First-principles data

LiScSe2 (space group R3m, No. 160) by PBEsol → lattice constant a 4.244 Å, lattice constant c 19.85 Å, density 3.375 g/cm³, mean distance to the nearest neighbour 2.494 Å, mean distance from Se to its 4 nearest neighbours 2.566 Å
Li2AuAlAs2 (space group R3m, No. 160) by PBEsol → energy of formation -0.44 eV/atom
SrInCdSb2 (space group P3m1, No. 156) by PBEsol → calculated band gap 0.00 eV
TiNbN2(001) surface (space group I41/amd, No. 141), film thickness 6.4 Å by r2SCAN → work function 2.68 eV
MgCdSSe (space group Pmm2), neutral Cd vacancy, 32-atom cell, from the pure elements by PBE (remark: doubtful: it includes the strain energy of another functional's geometry) → defect formation energy 3.61 eV
Sc3Ga2N5 (space group C2/m, No. 12) by SevenNet-0 (machine-learned potential) → lowest optical phonon at the zone centre (negative if imaginary) 149.9 cm⁻¹
Sn2GeSiO8 (space group Imm2, No. 44) by PBE (remark: doubtful: it includes the strain energy of another functional's geometry) → energy of formation -1.72 eV/atom
tricalcium tungstate (Ca3WO6) (space group P21/c, No. 14) by PBEsol → volume 12.8 Å³/atom; vs observed: volume 12.91 Å³/atom (diffraction)
Ti3Nb2CN4 (space group Cm), neutral N vacancy (site 3 of 4), 30-atom cell, from the pure elements by WC (remark: doubtful: it includes the strain energy of another functional's geometry) → defect formation energy 3.03 eV
Mg4TeSe3 (space group R3m), neutral Se vacancy (site 2 of 3), under -3% of biaxial strain in the (0001) plane (on the ordered crystal's own axes), 32-atom cell by HSE06 → calculated widest gap near the Fermi level 1.907 eV, calculated gap between filled and empty levels 1.907 eV
TiRhCoAl (space group P4mm), (110) surface, 8.5 Å film by MACE-MPA-0 (machine-learned potential) → surface energy 1.83 J/m2
β-tin-type indium(III) antimonide(100) surface (space group I-4m2, No. 119), film thickness 11.9 Å by revPBE (remark: doubtful) → density of states at the Fermi level 0.439 states/eV per atom
InGaSSe (space group P3m1, No. 156) by PBE+D3(BJ) → volume 25.3 Å³/atom
CoCrS2Br2 (space group Pmm2, No. 25), two-dimensional (2D) nanosheet, 1L by LDA (remark: doubtful: it includes the strain energy of another functional's geometry) → energy of formation -0.65 eV/atom
TiNb2MoN4(11-20) surface (space group P-6m2, No. 187), film thickness 5.8 Å by PBE → surface energy 2.34 J/m2
MgAl5 (space group P2/m, No. 10) by PBEsol → calculated band gap 0.00 eV
TiSi (space group Cmmm), (010) surface, 6.2 Å film by PBEsol → mean distance to the nearest neighbour 2.622 Å, distance between the film's outermost nuclei 4.117 Å, shortest distance between two atoms 2.621 Å
Mo2Si3C5 (space group R3m, No. 160), point defect In_Si (site 3 of 3), 1/12 substitution by AM05 → density of states within about 0.4 eV of the Fermi level 0.343 states/eV per atom
AlN (space group Fm-3m) by HSE03 → calculated band gap 5.47 eV; vs observed: AlN (P63mc): band gap 6.23 eV (300 K)
Al2Cu (space group P2/m), Zn substituting for Al (next to 8 Al and 4 Cu), 1 in 24 by PBE (remark: doubtful: it includes the strain energy of another functional's geometry) → substitution energy -0.08 eV
D023 titanium trialuminide(100) surface (space group I4/mmm, No. 139), film thickness 3.9 Å by PBE → mean distance to the nearest neighbour 2.694 Å, distance between the film's outermost nuclei 2.659 Å, shortest distance between two atoms 2.650 Å
TaMo(010) surface (space group Cmmm, No. 65), film thickness 14.0 Å by LDA → work function 4.48 eV
trigonal tellurium (space group P3121, No. 152) by HSE03 → calculated smallest direct gap 0.512 eV; vs observed: band gap 0.32 eV (300 K, direct)
HfZrTi2O8 (space group Cm) by GW (G0W0 from PBE) → calculated band gap 4.39 eV
caesium oxide (Cs2O) (space group Pnnm, No. 58), point defect N_O, 1/8 substitution by PBEsol → net spin moment of the cell 1 μB, largest spin moment on one atom 0.859 μB
Ti3W3Sb2 (space group R32, No. 155), point defect V_W^×, supercell of 32 atoms by PBEsol → mean outward shift of the defect site's first shell of neighbours 0.009 Å, largest shift of a host atom 0.097 Å
NaLiTaNbO6 (space group C2, No. 5) by PBE → volume 13.4 Å³/atom
InGa2Al2As5 (space group R3m, No. 160) by PET-OMAD-S (machine-learned potential) → volume 23.9 Å³/atom
CSi3(11-20) surface (space group R3m, No. 160), film thickness 8.2 Å by PBE → density of states within about 0.2 eV of the Fermi level 0.285 states/eV per atom
CdZnS2(11-20) surface (space group R3m, No. 160), film thickness 7.9 Å by PBE → calculated smallest direct gap 2.095 eV
half-Heusler MgCuSn(110) surface, film thickness 8.7 Å by LDA (remark: doubtful: it includes the strain energy of another functional's geometry) → surface energy 1.12 J/m2
BaFe2S4(100) surface (space group I4/m, No. 87), film thickness 3.6 Å by PET-OMat-S (machine-learned potential) → surface energy 0.24 J/m2